DFT results

| Compound | Symmetry | System | Theory | Remark | Result | expt. |
|---|---|---|---|---|---|---|
| Au1 Pd1 Sc2 | P4/mmm | - | PET-OMAD-S (machine-learned potential) | - | shear modulus (Hill average) 37.52 GPa; Young's modulus (Hill average) 101.2 GPa; elastic constant C11 143.8 GPa; elastic constant C12 93.82 GPa; elastic constant C13 95.43 GPa; elastic constant C33 142.0 GPa | - |
| Ag2 In1 O4 | I4$_{1}$/a | - | PBEsol | - | density of states within about 0.4 eV of the Fermi level 0.468 states/eV per atom | - |
| Ag4 Ba1 Ge2 Si2 Sr1 | Amm2 | - | r²SCAN | - | density of states within about 0.2 eV of the Fermi level 0.323 states/eV per atom | - |
| Ni4 S3 Te1 | Pm | +0.75% uniaxial strain along [100] | r²SCAN+rVV10+SOC | - | density of states within about 0.2 eV of the Fermi level 0.701 states/eV per atom | - |
| Al2 As1 P1 | P-4m2 | at 4 GPa | r²SCAN | - | volume 20.7 Å³ per atom | - |
| Br6 Li2 Th1 | P-31m | - | BEEF-vdW | without LO-TO splitting | highest zone-center phonon 184 cm⁻¹ | - |
| Al1 Ga1 Ti1 | P4/nmm | - | PBEsol+DMFT | - | largest lasting moment of a d shell in the paramagnet 0.161 μB; largest instantaneous moment of a d shell 1.661 μB; mass enhancement of the quasiparticles 1.173 | - |
| Ba2 F2 Te2 Zn1 | P-4m2 | - | HISS | - | computed smallest direct gap 2.702 eV | - |
| Hg2 Se2 Te1 Zn1 | I-4m2 | - | r²SCAN | - | density 7.199 g/cm³; mean distance to the nearest neighbour 2.614 Å; lattice constant a 4.329 Å; lattice constant c 18.52 Å; mean distance from the Hg site to its 4 nearest neighbours 2.744 Å | - |
| MoNb | Fd-3m | - | r²SCAN | doubtful | density of states within about 0.2 eV of the Fermi level 0.667 states/eV per atom; mean Fermi velocity 7.166 10⁵ m/s | - |
| Co1 Sn1 Ta1 | F-43m | on the lattice of VCoSn | LDA | - | magnetic moment 0.00 μB per atom | - |
| Ag5 Sr1 | P6/mmm | - | SCAN+rVV10 | - | density of states within about 0.2 eV of the Fermi level 0.391 states/eV per atom | - |
| thortveitite-type indium disilicate | - | -1% uniaxial strain along [001] | r²SCAN+D3(BJ) | - | volume 11.9 Å³ per atom | unstrained In2Si2O7 (C2/m): volume = 11.89 Å³/atom (300 K, diffraction) |
| Zr2CuGe | P4/mmm | - | r²SCAN | - | density of states within about 0.2 eV of the Fermi level 0.713 states/eV per atom; mean Fermi velocity 3.210 10⁵ m/s | - |
| Hg2SSe | P-4m2 | - | optPBE-vdW | - | highest zone-centre vibration of the computed cell 235.7 cm⁻¹ | - |
| Al3 Fe1 Mn5 | Fmm2 | - | PBEsol | - | longitudinal speed of sound in a polycrystal 7.749 km/s; transverse speed of sound in a polycrystal 4.504 km/s; elastic Debye temperature 666.0 K | - |
| AgAlSe$_{2}$ (silver aluminum selenide) | P3m1 | +0.75% uniaxial strain along [1-100] | PBEsol+D3(BJ) | - | energy relative to the unstrained cell 0.293 meV/atom; uniaxial stress, positive in tension 0.650 GPa | - |
| Al3 Ga1 N1 P3 | Pmm2 | - | r²SCAN | - | volume 17.4 Å³ per atom | - |
| In4AsP3 | Pm-3m | -2% uniaxial strain along [110] | PET-OMat-S (machine-learned potential) | - | energy relative to the unstrained cell 2.012 meV/atom; uniaxial stress, positive in tension -1.495 GPa | - |
| Ga1 Pb1 Sc3 | Pm-3m | - | LDA | - | formation energy -0.23 eV per atom | - |
| N4 Sn1 Y2 Zn1 | Pm | - | HSE06 | - | computed smallest direct gap 1.199 eV | - |
| Pd1 Sb3 Zr2 | P-4m2 | - | PBEsol | - | phonon-limited resistivity at 300 K 39.2 μΩ cm | - |
| Au1 In2 | Fm-3m | +1.5% uniaxial strain along [110], other dimensions held | optB88-vdW | - | lowest optical phonon at the zone centre (negative if imaginary) 103.1 cm⁻¹ | - |
| Sr4Pd4Sb3As | Imm2 | - | r²SCAN | - | volume 26.5 Å³ per atom | - |